| crystal | symmetry | system | experimental value | theory | V/N [A^3/atom] |
|---|---|---|---|---|---|
| SiC | Cmmm, no. 65 | - | SiC (R3m): volume = 10.33 Å³/atom (diffraction) | HSE06+D3(BJ) | 14.1 |
| intermetallic Cd3Pt4Cu | I4/mmm, no. 139 | - | - | HSE | 16.2 |
| intermetallic Al2RuCu | Fm-3m, no. 225 | - | - | r²SCAN | 13.1 |
| K2LaTlI6 | R3 | - | - | r²SCAN | 49.7 |
| intermetallic Ta4Cr | R-3m, no. 166 | - | - | HSE | 16.8 |
| Mg3N2 (magnesium nitride) | R-3c, no. 167 | uniaxial strain ε = -1% along [0001] | - | GGA-PBEsol | 11.9 |
| Pb2CdS3 (lead cadmium sulfide) | Immm, no. 71 | biaxially strained by +3% in the (001) plane | - | GGA-PBEsol | 24.6 |
| intermetallic CaYAu2Ga4 | Amm2, no. 38 | - | - | r²SCAN | 19.2 |
| A15 V3Pt | - | - | volume = 13.89 Å³/atom (diffraction) | MEAM (force field) | 14.0 |
| V3Cu2 | I4/mmm | at 9 GPa | - | vdW-DF3-opt1 | 11.8 |
| L1₁-ordered PtCu | - | at p = 6 GPa | - | TM | 13.1 |
| ScIn2AlN4 | R-3m | +3.6% biaxial strain in the (0001) plane | - | vdW-DF-cx | 12.1 |
| Hf3TiPd2 | P4mm | -2.4% biaxial strain in the (001) plane | - | HSE12s | 18.4 |
| AgSbTe2 | Pnma, no. 62 | - | AgSbTe2 (P4/mmm): volume = 27.91 Å³/atom (293 K, diffraction) | MACE-MPA-0+D3(BJ) (machine-learned potential) | 30.9 |
| Ba3CaFe2O9 | P-3m1 | - | - | GGA-PBEsol | 12.8 |
| intermetallic Mg2RuIn2Ga | C2/m, no. 12 | - | - | OFR2 | 19.1 |
| Sr2MnO3 (strontium manganese oxide) | Immm, no. 71 | - | - | GGA-PBEsol | 14.2 |
| intermetallic ZnAg3 | Pm-3m, no. 221 | - | - | HSE | 16.9 |
| Sn2GeSi | Fmm2 | - | - | r²SCAN | 29.4 |
| CdI2-type HfSe2 | - | uniaxial strain ε = -1.6% along [1-100] | - | r²SCAN+D3(BJ) | 25.0 |
| CaMgS2 | P4/mmm | - | - | GGA-PBEsol | 20.1 |
| HfGe (hafnium germanide) | Fm-3m, no. 225 | - | - | r²SCAN | 19.9 |
| NaCl-type CdSe | - | biaxially strained by +1.2% in the (110) plane | unstrained CdSe (P63mc): volume = 28.05 Å³/atom (diffraction) | r²SCAN | 23.3 |
| intermetallic NbNi5 | Cmmm, no. 65 | - | - | r²SCAN+rVV10 | 11.4 |